C10H7FN2O2 (P21): calculated and measured properties

Volume: calculated: r2SCAN+rVV10 9.64 Å³/atom | lab: 10.26 Å³/atom (293 K, diffraction)